Simulation summary

PBE gives La5Fe2Co17 in R-3m a formation energy of 0.0 eV per atom.
PBEsol gives Ti2PbSnO6 in Pmm2 a DOS within ~0.2 eV of E_F of 0.391 states/eV per atom, a spin polarization ratio near the Fermi energy of -12.81 % and a maximum local spin moment of 0.274 Bohr magnetons.
HSE03 predicts that ordered InAs0.5Sb0.5 in P3m1 (uniaxial strain ε = +1.5% along [0001]) has a theoretical electronic band gap of 0.0 eV. As measured, InAs0.5Sb0.5 (alloy, zinc blende, F-43m) has a band gap of 0.11 eV (film, 5 K, magneto-infrared transmission).
MACE-MPA-0 (machine-learned potential) predicts that TbSnAs in P-6m2 (remark: without LO-TO splitting) has a highest Γ-point phonon frequency of 154 cm^-1.
r2SCAN gives an atomically thin sheet of TiSnTaSe6 a mean nearest-neighbor separation of 2.552 Å, a thickness between the outermost atoms of 3.032 Å, an a of 6.493 Å and an average distance from the Se site to its 3 nearest neighbors of 2.648 Å.
PBEsol gives ordered AlP0.5Sb0.5 in P4/mmm a formation energy of 0.0 eV per atom.
Stillinger-Weber (force field) predicts that Hg5Se2Te3 in R3m (+3% biaxial strain in the (001) plane) has a strain energy of 12.62 meV/atom and a mean in-plane stress (negative in compression) of 2.105 GPa.
LDA predicts that Co2PGe in P-6m2 has a mean atomic volume of 12 Å³ per atom.
PBE predicts that colquiriite LiCaAlF6 (under biaxial strain of +1% in the (0001) plane) has an electron band mass of 0.59 mₑ.
PBE predicts that an atomically thin sheet of AsNbS4 (remark: doubtful) has a CBM depth below vacuum of 6.0 eV.
r2SCAN gives ordered Ga0.8Al0.2N in I-4m2 a static dielectric constant of 9.
SevenNet-0 (machine-learned potential) predicts that ordered Zn0.5Hg0.5Se0.5Te0.5 in Pmm2 (under biaxial strain of +0.5% in the (100) plane) has a mean atomic volume of 30 Å³ per atom.